Computed values

We ran revPBE on a free-standing 2D crystal of Ge4TeSe3 and found that its E_vac − E_VBM is 4.32 eV.
When a neutral vacant indium site (Va_In) in Heusler LiAg2In (pure-element reservoirs, 32-atom supercell) is calculated with PW91, the energy of formation is 1.42 eV.
When the theta-aluminum oxide(100) surface (t_film = 11.5 Å) is calculated with HSE06@PBE, the electron affinity is 2.07 eV. Experimentally, Al2O3 (phase not stated) has an electron affinity of 1.92 eV.
When a neutral vacant magnesium site (Va_Mg) in CdMgTe2 (P3m1, trigonal) (calculated in a cell of 36 atoms) is calculated with hybrid DFT (HSE06), the computed largest energy gap near the Fermi level is 1.822 eV, the computed energy of the lowest unoccupied state relative to the highest occupied state is 0.084 eV, the net spin magnetization integrated over the cell is 2 Bohr magnetons and the largest on-site spin moment is 0.189 Bohr magnetons.
When the h-BN-type magnesium oxide(0001) surface (t_film = 10.6 Å) is calculated with DFT-PBE, the E_vac − E_VBM is 5.53 eV. When MgO (Fm-3m) is measured, the ionisation energy is 6.7 eV (MIES).
When a neutral gallium self-interstitial (Ga_i) in zincblende gallium phosphide (calculated in a cell of 32 atoms) is calculated with DFT-PBE, the largest host-atom relaxation distance is 0.112 angstrom.
When the TiPtSi(010) surface (Pnma, orthorhombic) (t_film = 5.7 Å) is calculated with DFT-PBEsol, the mean nearest-neighbor separation is 2.440 angstrom, the z_max − z_min of the slab's atomic positions is 4.101 angstrom and the minimum nearest-neighbour distance is 2.314 angstrom.
We ran SevenNet-0 (machine-learned potential) on the cobalt(001) surface (Fm-3m, cubic) (t_film = 6.9 Å) and found that its specific surface energy is 2.29 J m⁻². As measured, Co (Fm-3m) has a mean surface energy of 2.282 J/m² (high temperature, near melting point).
When a (100) slab of Fe4Co (approx. thickness: 11 Å, orientation: {211} (parent cubic basis), substitution: Ru for outermost Fe) is calculated with DFT-PBEsol, the largest on-site spin moment is 2.554 Bohr magnetons.
We ran DFT-PBEsol on a tantalum-on-molybdenum substitution (Ta_Mo) in WMoO6 (P4cc, tetragonal) (1 in every 4 substituted) (remark: doubtful: the cells may differ in a second way, such as a distortion that only some of them made, so their differences needn't come from the stated change) and found that its cell length a is 5.322 angstrom and its change in average atomic volume is 4.341 %.
We ran GW (G₀W₀@PBEsol) on scotlandite (lead sulfite) and found that its computed E_gap is 4.61 eV.
We ran r²SCAN+rVV10 on a sheet of MgSn5O6 (Pmm2) (1 layer) and found that its computed smallest direct gap is 3.004 eV.
We ran PBE+D3(BJ) on a free-standing 2D crystal of 3R-niobium disulfide (2 ML) and found that its E_vac − E_F is 6.10 eV.
When Cd2SiGeAs4 (I-4, tetragonal) is calculated with DFT (r2SCAN), the modulus of rigidity (Hill average) is 32.76 GPa, the VRH-averaged elastic modulus E is 84.07 GPa, the highest zone-center phonon frequency of the computed cell is 375.5 cm^-1, the mixing enthalpy with respect to I-42d CdSiAs2 and I-42d CdGeAs2 is -0.071 meV/atom, the isotropic Poisson ratio (VRH) is 0.283 and the longitudinal sound velocity v_l (polycrystalline) is 4.531 km/s.
We ran DFT-PBEsol on MgCd2HgSe4 (Cm) and found that its electron effective mass m* is 0.06 m_0.
When epsilon-dititanium nitride is calculated with DFT-PBEsol, the enthalpy of formation is -1.49 eV per atom. As measured, it has a formation enthalpy of -397.4 kJ/mol, or -1.373 eV/atom (handbook value quoted as experimental).
We ran DFT-PBE on a free-standing 2D crystal of Sc2SeTe2 (remark: doubtful) and found that its E_vac − E_VBM is 5.41 eV.
When Ru2ZnGe (P4/mmm) is calculated with vdW-DF-cx, the DOS within ~0.2 eV of E_F is 1.038 states/eV per atom and the mean Fermi velocity ⟨v_F⟩ is 3.594 10⁵ m/s.
When the In3P2As(11-20) surface (P3m1, trigonal) (t_film = 4.2 Å) is calculated with DFT-PBEsol, the specific surface energy is 0.52 J m⁻².
We ran rev-vdW-DF2 on a free-standing 2D crystal of rhombohedral germanium selenide (1-layer slab) (remark: doubtful) and found that its electron affinity is 3.97 eV. Experiment gives GeSe (Pnma) an electron affinity of 4.27 eV (ionisation energy less the band gap).
We ran DFT (r2SCAN) on Hf4CN3 (Pm-3m, cubic) (remark: doubtful: it includes the strain energy of another functional's geometry) and found that its enthalpy of formation is -1.83 eV per atom.
When the rutile hafnia(100) surface (P4_2/mnm, tetragonal) (t_film = 12.1 Å) is calculated with DFT-PBEsol, the E_vac − E_VBM is 7.73 eV.
We ran PBE+D4 on the InAl2PAs2(100) surface (Imm2, orthorhombic) (t_film = 6.1 Å) (remark: doubtful: it includes the strain energy of another functional's geometry) and found that its specific surface energy is 0.94 J m⁻².
When WSiGe (Pmmn, orthorhombic) is calculated with DFT (r2SCAN), the enthalpy of formation is -0.07 eV per atom.
When Sn substituting for Ge in GeSi7 (Pm) (1 in 4) is calculated with PET-OMAD-S (machine-learned potential), the substitution energy E_sub is 0.49 eV.
When RuCuAl4 (I422, tetragonal) is calculated with PET-OMat-S (machine-learned potential), the mean atomic volume is 15.7 A^3/atom.
When a tin-on-gallium substitution (Sn_Ga) (site 4 of 5) in Ga5AlAsSb5 (Cm, monoclinic) (x_Sn = 20%) is calculated with DFT-PBE, the computed energy of the lowest unoccupied state relative to the highest occupied state is 0.000 eV.
We ran MS2 on the SnGe3Te4(010) surface (Cm, monoclinic) (t_film = 4.2 Å) and found that its computed smallest direct gap is 0.476 eV.
We ran PBEsol+D3 on K8SeS3 (Pm-3m) (remark: doubtful: it includes the strain energy of another functional's geometry) and found that its enthalpy of formation is -1.13 eV per atom.
When the titanium monosilicide(010) surface (Cmmm, orthorhombic) (t_film = 8.3 Å) is calculated with LDA (VWN) (remark: doubtful: it includes the strain energy of another functional's geometry), the specific surface energy is 1.50 J m⁻².
When aluminum monoxycarbide (P-6m2, hexagonal) is calculated with DFT (r2SCAN), the cell length a is 3.443 angstrom and the c-axis lattice parameter is 4.052 angstrom.
We ran DFT-PBE on a silver-on-zinc substitution (Ag_Zn) in NiZnSn2 (P-3m1, trigonal) (11.1% Ag doping, -2% biaxial strain in the (0001) plane) and found that its DOS within ~0.4 eV of E_F is 0.387 states/eV per atom.